First-principles data

CeGa2 [P6/mmm, hexagonal]
functional: r2SCAN
formation energy from the elements: -0.7 eV atom⁻¹
lab value: formation enthalpy -213.3 kJ/mol (high-temperature direct synthesis calorimetry)

Th2Ag2Zn15 [R-3m, rhombohedral]
functional: r2SCAN
formation energy from the elements: -0.3 eV atom⁻¹

Pt2As2O [Cm, monoclinic]
functional: r2SCAN
formation energy from the elements: -0.6 eV atom⁻¹

Ag3CdSbSi2Se5 [P1, triclinic], NSP calculation
functional: r2SCAN+rVV10
formation energy from the elements: -0.3 eV atom⁻¹